DFT (PBEsol) predicts that barium strontium zirconium oxide (BaSrZr2O6) (Amm2, no. 38) (+2.4% uniaxial strain along [001]) has a distance from Zr to its farthest first-shell neighbor of 2.147 Å and a mean transverse strain ε_trans of -0.597 %.

DFT (PBE) predicts that scandium aluminum nitride (Sc2AlN3) (P-3m1, no. 164) has a computed minimum direct band gap of 1.329 eV.

r²SCAN+D3(BJ) predicts that molybdenum sulfide selenide (C2/m, no. 12) (remark: doubtful) has an effective mass of electrons of 0.61 m₀.

PET-OMAD-S (machine-learned potential) predicts that AgMo3 (Pm-3m) has a volume per atom of 15.4 A^3/atom.

revTPSS predicts that tantalum tungsten oxide (TaW3O8) (Pmmm, no. 47) (-2.25% biaxial strain in the (100) plane) has an average DOS within approximately ±0.4 eV of the Fermi level of 0.421 states/eV per atom.

DFT (PBEsol) predicts that In4C2TeSe (R3m) has a volume per atom of 23.2 A^3/atom.

optB88-vdW gives monoclinic indium monoselenide a volume per atom of 28.0 A^3/atom.

DFT-LDA gives δ2-molybdenum mononitride an average DOS within approximately ±0.2 eV of the Fermi level of 0.452 states/eV per atom and a mean Fermi speed of 7.143 10⁵ m/s.

GLLB-SC gives an ultrathin sheet of tin selenide (-2% biaxial strain in its plane) (remark: doubtful: the k-points may have missed a band edge, or a crossing of bands) a computed minimum direct band gap of 1.304 eV.

DFT (PBEsol) gives intermetallic NiAuSn2 (P-3m1, no. 164) a volume per atom of 19.4 A^3/atom.

MACE-MPA-0 (machine-learned potential) gives hafnium chromium nitride (HfCr3N4) (Pm-3m, no. 221) (remark: not the ground state) a volume per atom of 9.7 A^3/atom.

PET-MAD-S 1.6+D3(BJ) (machine-learned potential) predicts that In2GaAl2P5 (R3m) has a bulk modulus of 75 GPa.

PBE+U predicts that rubidium manganese vanadium oxide (Rb3Mn2VO6) (P-1, no. 2) has a largest single-site spin moment (m_max) of 3.830 μB.

DFT (PBE) gives WMo6 (Fmmm) (+1.5% biaxial strain in the (001) plane) an average DOS within approximately ±0.2 eV of the Fermi level of 0.562 states/eV per atom.

DFT (PBE) gives gadolinium cerium oxide (Gd3CeO4) (Amm2, no. 38) (at 15 GPa) a N(E_F) of 0.781 states/eV per atom, a spin polarization near E_F of -22.12 % and a largest single-site spin moment (m_max) of 6.795 μB.

LAK predicts that La2NiZnO6 (R-3) has a computed bandgap of 1.31 eV.

PET-OMAD-S+D3(BJ) (machine-learned potential) predicts that gallium aluminum antimonide (GaAl2Sb3) (P3m1, no. 156) (+0.8% biaxial strain in the (10-10) plane) (remark: without LO-TO splitting) has a highest optical phonon frequency at Γ of 329 cm^-1.

HSE06@PBE predicts that SiGe5N8 (Pm, no. 6) (+1.5% biaxial strain in the (010) plane, other dimensions held) has a computed minimum direct band gap of 3.608 eV.

DFT (PBEsol) predicts that molybdenum vanadium tin sulfide (MoVSn2S8) (C2/m, no. 12) has a volume per atom of 21.4 A^3/atom.

r²SCAN+D3(BJ) gives Ti2HfCN2 (I4/mmm) (-4.5% uniaxial strain along [001]) a volume per atom of 10.1 A^3/atom.

In experiments on AlCu (C2/m), the formation enthalpy is -9.8 kcal/mol, or -0.212 eV/atom (298 K). SevenNet-0 (machine-learned potential) predicts that intermetallic AlCu (Pm-3m, no. 221) has a heat of formation of -0.19 eV/atom.

Experimentally, Li2AuSb (F-43m) has a volume of 16.71 Å³/atom (diffraction). PBE+D3(BJ) predicts that Li2AuSb (F-43m) has a volume per atom of 16.9 A^3/atom.

Experimentally, unstrained AlAs (F-43m) has a refractive index of 3.2 (300 K). Experimentally, unstrained AlAs (zincblende, F-43m) has an electronic permittivity of 8.16. DFT (PBE) predicts that zinc-blende AlAs (F-43m) (-4.5% biaxial strain in the (001) plane) has a lowest optical phonon frequency at Γ (imaginary shown as negative) of 359.7 cm^-1, an average ε_∞ of 9.437 and a directionally averaged long-wavelength refractive index of 3.072.

vdW-DF2 predicts that BaSrSb4O12 (P2/m) (+1.5% uniaxial strain along [100]) has an effective mass of electrons of 0.40 m₀.

PET-MAD-S 1.6 (machine-learned potential) gives an ultrathin sheet of hafnium pentatelluride (+1.5% biaxial strain in its plane) a strain energy of 3.829 meV atom⁻¹ and a mean in-plane 2D stress (positive = tensile) of 0.859 N/m.

DFT (PBEsol) predicts that hafnium titanium nitride (HfTiN2) (P4/mmm, no. 123) (+2% biaxial strain in the (001) plane) has an average DOS within approximately ±0.2 eV of the Fermi level of 0.413 states/eV per atom, a mean Fermi speed of 7.328 10⁵ m/s and a half-trace of the in-plane stress tensor (compression negative) of 11.82 GPa.

DFT (PBEsol) gives hcp cadmium (P63/mmc, no. 194) (at 2 GPa) a lowest optical phonon frequency at Γ (imaginary shown as negative) of 43.07 cm^-1.

DFT (PBEsol) predicts that cadmium zinc sulfide (CdZn3S4) (P3m1, no. 156) has a heat of formation of -0.74 eV/atom.

HSE06@PBE gives GeSiO4 (C2, no. 5) (-0.8% biaxial strain in the (001) plane) a computed bandgap of 6.46 eV.

PET-OMAD-S (machine-learned potential) predicts that tantalum titanium vanadium carbide (Ta2TiVC4) (P2/m, no. 10) (+1% biaxial strain in the (010) plane) has a strain energy of 3.378 meV atom⁻¹ and a half-trace of the in-plane stress tensor (compression negative) of 5.319 GPa.

DFT-LDA gives tantalum vanadium oxide (Ta3VO10) (Pm, no. 6) (at 3 GPa) a distance from V to its farthest first-shell neighbor of 1.902 Å and a volume change of -2.796 %.

PET-OMat-S (machine-learned potential) predicts that manganese tungsten antimonide (MnWSb2) (P-3m1, no. 164) (remark: without LO-TO splitting) has a highest optical phonon frequency at Γ of 183 cm^-1.